{"formula": "rhombohedral TaNb5N6", "sg": "R32", "xc": "MACE-MPA-0 (machine-learned potential)", "E_form [eV/atom]": -1.09}
{"formula": "tetragonal YGe2TaO8", "sg": "I-4m2", "xc": "MACE-MPA-0 (machine-learned potential)", "E_form [eV/atom]": -2.52}
{"formula": "tetragonal CaCdSn4Cu2O8", "sg": "I4mm", "xc": "SevenNet-l3i5 (machine-learned potential)", "remark": "doubtful: it includes the strain energy of another functional's geometry", "E_form [eV/atom]": -1.19}
{"formula": "monoclinic Cd2Zn2SiGeS8", "sg": "C2/m", "xc": "DFT-PBE", "E_form [eV/atom]": -0.45}
{"formula": "orthorhombic GeS2", "sg": "Fdd2", "lab value": "GeS2 (P21/c): formation enthalpy -125 kJ/mol (at 298 K, by fluorine bomb calorimetry)", "xc": "MACE-MPA-0 (machine-learned potential)", "E_form [eV/atom]": -0.34}
{"formula": "monoclinic NbWS2Se2", "sg": "Cm", "xc": "PET-OMAD-S (machine-learned potential)", "remark": "doubtful: it includes the strain energy of another functional's geometry", "E_form [eV/atom]": -0.89}
{"formula": "rhombohedral Li2TaNbO6", "sg": "R3", "xc": "DFT-PBE", "E_form [eV/atom]": -2.64}
{"formula": "rhombohedral InTe", "sg": "R3m", "case": "atomically thin sheet, 1 ML", "xc": "PBE+D3(BJ)", "E_form [eV/atom]": -0.19}
{"formula": "triclinic Ge3SnSi2N8", "sg": "P1", "xc": "DFT (LDA)", "E_form [eV/atom]": -0.69}
{"formula": "rhombohedral Ga3Al2PAs4", "sg": "R3m", "xc": "DFT-PBE", "E_form [eV/atom]": -0.41}
{"formula": "orthorhombic LaYTe6", "sg": "Amm2", "xc": "DFT (LDA)", "remark": "doubtful: it includes the strain energy of another functional's geometry", "E_form [eV/atom]": -1.03}
{"formula": "TiGeSi", "sg": "Fdd2", "xc": "RPBE", "remark": "doubtful: it includes the strain energy of another functional's geometry", "E_form [eV/atom]": -0.38}